Experiment gives unstrained La2Ti2O7 (monoclinic perovskite, P21) a band gap of 3.8 eV.
Q: What does DFT-HSE06 give for lanthanum dititanate pyrochlore (+2% isotropic strain within the (001) plane)?
A: The theoretical minimum vertical band gap is 4.245 eV.

Measurements on GeO2 (P3221) find a band gap of 6.6 eV (hexagonal, quartz type).
Task: estimate the DFT-r2SCAN result for α-quartz germanium oxide.
Answer: theoretical minimum vertical band gap 4.075 eV

Q: What does r2SCAN+D4 give for ordered Mg0.75Zn0.25O (#65)?
A: The theoretical minimum vertical band gap is 4.298 eV.

Task: estimate the HSE06@PBE result for Ga6P5As (#156).
Answer: theoretical minimum vertical band gap 1.677 eV

As measured, unstrained SiO2 (P42/mnm) has an optical gap of 8.75 eV (single crystal, 290 K, optical absorption threshold).
Task: estimate the DFT-PBEsol result for SiO2 (silicon dioxide) (#20) ((100) in-plane biaxial strain of -4.5%, no out-of-plane cell relaxation).
Answer: theoretical minimum vertical band gap 5.627 eV

Q: What does DFT-r2SCAN give for barium zirconium titanium oxide (Ba3ZrTi2O9) (#25) (-2% strain applied along the [001] axis)?
A: The theoretical minimum vertical band gap is 2.887 eV.

Task: estimate the DFT-PBEsol result for ordered Sn0.5Si0.5C (#156) (-3% strain applied along the [1-100] axis).
Answer: theoretical minimum vertical band gap 1.789 eV

Q: What does optB88-vdW give for lithium silver chloride (LiAgCl2) (#166) (+0.8% strain applied along the [1-100] axis)?
A: The theoretical minimum vertical band gap is 3.079 eV.